compound  space group  system  theory  result  experiment
Ba2Ca2As2O  I4/mmm  -  diffusion Monte Carlo on cohesion (with LDA's fixed nodes)  cohesive energy by diffusion Monte Carlo 4.09 eV per atom  -
NiPtGe2  #11  -  r²SCAN  density 11.11 g/cm³; energy above competing phases -11 meV/atom; cohesive energy 4.90 eV/atom; states at Fermi level 0.38 per eV per atom  -
Ti5NbC6  #12  -  r²SCAN  magnetic moment 0.00 μB per atom  -
MnTeO3  #62  -  HSE06  calculated least direct gap 4.17 eV; density 5.87 g/cm³; energy above competing phases 62 meV/atom  -
Co4AlGe3  #146  -  r²SCAN+DMFT at 600 K with a fixed double counting  magnetic ions' share of the states at the poorer edge of the gap by DMFT, taken as 0 if there is no gap or a wide band sets it 0.00 %; mean lasting moment of the Co atoms by DMFT 0.24 μB  -
LaNi2P2  I4/mmm  -  PBEsol  volume 14.9 Å³ per atom  volume = 15.47 Å³/atom (diffraction)
TaMn2B4  #71  (110) surface plane  r²SCAN  work function 4.48 eV  -
Mn5Ge  #2  -  r²SCAN  volume 14.3 Å³ per atom  -